Formula & Symmetry & Case & measured & Method & Remark & Result \\
\hline
InTe (indium monotelluride) & P6$_3$/mmc & under biaxial strain of -3.6% in the (0001) plane & unstrained InTe (Fm-3m): volume 29.22 Å³/atom (diffraction) & PBE+D3(BJ) & - & volume 33.4 Å³ per atom \\
SrHfO$_3$ (strontium hafnate) & P4/mbm & - & SrHfO3 (Pnma): formation enthalpy -426.26 kcal/mol (298 K) & MS2 & doubtful: it includes the strain energy of another functional's geometry & E$_f$ -3.55 eV/atom \\
RuSi$_2$ & Fm$\bar{3}$m & fixed CoSi$_2$ cell & - & DFT-PBE & - & average nearest-neighbor distance 2.326 Å; average Ru-site bond length (8 nearest neighbors) 2.326 Å \\
wurtzite aluminum nitride & P6$_3$mc & - & AlN (F-43m): highest zone-centre phonon 646 cm⁻¹ (film, infrared spectroscopic ellipsometry) & r2SCAN+D3(BJ)-ATM & without LO-TO splitting & highest phonon wavenumber at q = 0 (without LO–TO splitting) 745 cm-1 \\
NbMoV2O8 & Pmmm & +1.6% biaxial strain in the (001) plane & - & DFT-PBE & - & unit-cell edge length a 2.970 Å; b-axis length 6.776 Å; unit cell dimension c 6.709 Å; mass density 5.150 g/cc; average nearest-neighbor distance 1.993 Å; minimum first-shell distance around Nb 1.976 Å \\
GeSi5N8 & I-4 & +1.5% biaxial strain in the (100) plane & - & DFT-PBE & - & unit cell dimension c 6.683 Å; mass density 3.783 g/cc; average nearest-neighbor distance 1.765 Å; minimum first-shell distance around Si 1.746 Å; maximum distance from Si to its first-shell neighbors 1.785 Å; strain perpendicular to the (100) plane -1.516 % \\
CoF$_5$Li$_5$O & Cmmm & - & - & PBE+U & - & unit-cell edge length a 5.816 Å; b-axis length 24.97 Å; unit cell dimension c 2.904 Å \\
ordered PbHf$_{0.5}$Ti$_{0.5}$O$_3$ & P4/mmm & - & - & DFT-PBEsol & - & harmonic average of the effective mass of holes over crystal directions 0.425 m_e \\
ordered In$_{0.2}$Al$_{0.8}$N & R$\bar{3}$m & under biaxial strain of -2.25% in the (0001) plane & - & DFT-PBEsol & - & unit-cell edge length a 2.880 Å; unit cell dimension c 36.67 Å; mass density 5.540 g/cc; average nearest-neighbor distance 2.039 Å; minimum first-shell distance around In 2.236 Å; maximum distance from In to its first-shell neighbors 2.236 Å \\
Al$_3$PSb$_2$ & I4/mmm & - & - & r2SCAN+rVV10 & - & electronic DOS in a window of about ±0.2 eV centered on the Fermi energy 0.430 states/eV per atom \\
MgGeN$_2$ (magnesium germanium nitride) & R3m & P = 5 GPa & - & PET-OMAD-S (machine-learned potential) & - & volume 11.6 Å³ per atom \\
Co$_6$FePt & P4/mmm & - & - & EAM (force field) & - & volume 11.5 Å³ per atom \\